Simulation summary

1. TiTa2Mo6 (P-31m): SevenNet-0 (machine-learned potential) formation energy from the elements -0.23 eV atom⁻¹
2. TaPd7 (I4/mmm): PBEsol cell volume per atom 14.8 Å3/atom
3. ZrGe (Pnma): r2SCAN DOS within ~0.2 eV of E_F 0.228 states/eV per atom
4. magnesium mercury sulfide (Mg3Hg5S8) (R3m), at 1 gigapascals: r2SCAN average electron effective mass 0.10 m0
5. Zr-Ru-Mn-Al compound ZrRuMnAl (F-43m), uniaxially strained by -0.8% along [001]: PET-OMat-S (machine-learned potential) cell volume per atom 15.2 Å3/atom
6. zinc copper hafnium oxide (ZnCuHf2O6) (R3): MACE-MPA-0 (machine-learned potential) second-order elastic constant C11 229.9 GPa, second-order elastic constant C12 181.0 GPa, second-order elastic constant C13 96.37 GPa, second-order elastic constant C33 208.8 GPa, second-order elastic constant C44 -45.02 GPa
7. Sr3RhC3P2N (Pm): HSE06 ρ_calc 3.672 g/cm³, nearest-neighbor distance averaged over all atoms 1.922 angstrom, a-axis length 9.236 angstrom, unit cell dimension b 5.679 angstrom, length of lattice vector c 9.247 angstrom, β (conventional cell) 117.0 degrees
8. Sr2GeS3 (C2/c): MACE-MPA-0 (machine-learned potential) cell volume per atom 26.0 Å3/atom
9. cesium potassium phosphide (CsK5P2) (P3m1), in the RbK5P2 lattice: HSEsol calculated lowest direct band-gap energy E_dir 0.996 eV
10. indium gallium aluminum arsenide (In2GaAlAs4) (I-42m): r2SCAN cell volume per atom 25.5 Å3/atom
11. hafnium niobium molybdenum sulfide (HfNbMoS6) (R3): rVV10 (remark: not the ground state) cell volume per atom 20.2 Å3/atom
12. Ga2S2Te (I41md): r2SCAN cell volume per atom 26.0 Å3/atom
13. Hf-Re-Co compound Hf2ReCo3 (P63/mmc): PBEsol+DMFT max. long-lived d moment (PM state) 0.175 μB, maximum instantaneous local moment of a d shell 1.484 μB, QP mass enhancement 1.277
14. COS (R3m), at 4.5 GPa: G0W0+BSE lowest direct exciton binding energy 2.523 eV, energy of the lowest optically active exciton 5.245 eV, RI at 589 nm (incl. excitons) 1.834; vs experimental value: COS (R3m): refractive index = 1.574 (film, at 670 nm, 50 K, two-angle laser interferometry)
15. Cu-In-Sn compound Cu3In2Sn3 (R-3m): MACE-MPA-0 (machine-learned potential) cell volume per atom 21.5 Å3/atom
16. Ti-V-Fe-Co compound TiVFeCo (F-43m), (001) biaxial strain, ε = +1.6%: PBEsol+DMFT calculated energy gap 0.00 eV
17. nickel cobalt hafnium oxide (NiCo2HfO6) (R3), (0001) in-plane biaxial strain of +2.4%, no out-of-plane cell relaxation: HSE06 calculated energy gap 2.76 eV
18. V3NbRu2 (P4/mmm), on the lattice of V3NbFe2: r2SCAN DOS within ~0.2 eV of E_F 1.035 states/eV per atom
19. indium gallium aluminum arsenide (In3GaAl2As6) (Cm), (001) biaxial strain, ε = +1.2%: PBEsol hole effective mass m_h* harmonically averaged over directions 0.082 m0, median of the energy distribution of optical transitions 3.332 eV, energy relative to the unstrained structure 2.252 meV atom⁻¹, mean in-plane stress (negative in compression) 1.258 GPa
20. indium aluminum antimonide (In6AlSb7) (R3m), uniaxially strained by +1.5% along [1-100]: r2SCAN (remark: doubtful: the gap is so narrow that the bands may be crossed or inverted) calculated energy gap 0.14 eV
21. Ni-Ag-Cu-Al compound Ni2AgCu3Al2 (R3m): EAM (force field) lowest ω_opt(Γ) (< 0 if imaginary) 70.14 cm⁻¹
22. Sn3Ge12Pb (P3m1), -0.5% uniaxial strain along [11-20]: r2SCAN mean transverse normal strain 0.139 %
23. C22H12N2O2S (P-1): HSE06+D3(BJ) calculated lowest direct band-gap energy E_dir 1.559 eV
24. Al-Cu compound Al2Cu (I4/mmm): PET-OMAD-S (machine-learned potential) Θ_D (elastic) 279.9 K; vs experimental value: Al2Cu (I4/mcm): Debye temperature = 402 K (single crystal, from elastic constants, pulse-echo-overlap elastic constants at 4.2 K)